We ran PBE on Al2AsP (space group P-4m2) (-1.5% uniaxial strain along [110]) and found that its volume is 22.0 Å³ per atom.
When Ge3C (space group P21/m) is calculated with r2SCAN, the volume is 17.5 Å³ per atom.
When TaAlO₄ (space group P2/c, No. 13) (at 3 GPa) is calculated with PBEsol, the volume is 9.9 Å³ per atom. Measurements on TaAlO4 (C2/m) at ambient pressure find a volume of 11.73 Å³/atom (diffraction).
We ran PBEsol on SnZn₂GeO₆ (space group C2/m, No. 12) and found that its volume is 11.5 Å³ per atom.